crystal; space group; functional; remark; calculated E_g [eV]; observed
Cd2MnSnO6; R3; HSE; -; 3.51; -
Ag₂CO₃; P2₁/m; HSE; -; 1.87; band gap 2.5 eV (monoclinic)
Zn3Te2Se; Cc; r2SCAN+rVV10; -; 1.70; -
W₂RbO₆; Fd-3m; GGA-PBEsol; -; 0.00; -
Bi₂TmO₄Cl; P4/mmm; HSE; 4f levels left out; 2.42; -
Ca₄AsCl₅; C2/m; r2SCANh; -; 2.64; -
calcite-type CdCO₃; -; HSE; -; 4.71; -
Zn₃MgSe₄; I-42m; HSE; -; 2.62; -
Ga2ZrO5; Pnma; DD-r2SCANH with spin-orbit coupling; -; 5.34; -
zinc-blende AlAs; F-43m; HSE06 with spin-orbit coupling; -; 1.98; band gap 2.15 eV (zincblende, 300 K, indirect, excitonic gap, photoluminescence)
Tl6WO12; R-3; HSE; -; 1.37; -
TlBrF; P4/mbm; HSE; -; 2.27; -
BaGa2GeSe6; P1; an optimally tuned hybrid with spin-orbit coupling; -; 3.30; BaGa2GeSe6 (alloy, R3): band gap 2.22 eV
Y2O2(O2); C2/m; PBE0; -; 6.42; -
ScCrMn; Amm2; GGA-PBEsol; -; 0.00; -
Al₂YN₃; Cmc2₁; G0W0 with spin-orbit coupling; -; 3.93; -
Fe₂Ba₄Se₄I₅; I4/m; HSE; -; 2.15; -
Pt₃Rh₁₃; Amm2; r²SCAN; -; 0.00; -
Zn₂Te₃O₈; C2/c; DD-r2SCANH with spin-orbit coupling; -; 5.69; band gap 3.75 eV (single crystal, optical absorption)
Ag2MgSiTe4; I-42m; HSE; -; 1.39; -
Y₅PbTe₄; I4/m; r²SCAN; -; 0.00; -
Ru₃Co; Pmmn; r²SCAN; -; 0.00; -
Zn₄Se₃S; R3m; G0W0 with spin-orbit coupling; -; 2.73; -
Tm2PtN2; I4/mmm; HSE; 4f levels left out; 0.00; -